Simulation summary

Formula  Symmetry  System  Method  Remark  Result  expt.
ZrSiC2  P3m1, No. 156  +1.6% biaxial strain in the (0001) plane  PET-OMat-S (machine-learned potential)  -  strain energy 6.570 meV per atom; mean biaxial stress (tension positive) 4.724 GPa  -
MnP-type NiSi  Pnma  -  DFT-PBEsol  -  distance from silicon to the furthest atom in its first coordination sphere 2.663 angstrom  -
NiSe  Fm-3m, No. 225  +0.5% biaxial strain in the (001) plane  DFT-PBE  -  V/N 16 Å3/atom  unstrained NiSe (P63/mmc): volume 15.55 Å³/atom (diffraction)
Ta2O5  Pbam, No. 55  +2.4% biaxial strain in the (010) plane, other dimensions held  DFT (LDA)  -  mean NN distance 1.858 angstrom; distance from tantalum to the closest atom in its first coordination shell 1.814 angstrom; distance from tantalum to the furthest atom in its first coordination sphere 2.019 angstrom  -
MnFeCo2  P4/mmm, No. 123  -  PW91  -  density of states N(E) averaged over approximately E_F ± 0.2 eV 0.508 states/eV per atom; ⟨v_F⟩ 2.976 10⁵ m/s; spin polarization near the Fermi level 60.77 %; largest atomic spin magnetic moment 3.113 Bohr magnetons  -
ScAs  P63/mmc, No. 194  started as NiAs type  DFT (r2SCAN)  -  V/N 21 Å3/atom  ScAs (Fm-3m): volume 20.39 Å³/atom (diffraction)
BiSbSe3  P21/m  -  PBE+D3(BJ)  -  mass density 6.927 g/cm3; mean NN distance 2.825 angstrom  -
K4SrSe2I2  P4/mmm, No. 123  -  DFT-PBEsol  doubtful  hole effective mass m_h* harmonically averaged over directions 1.905 m_e  -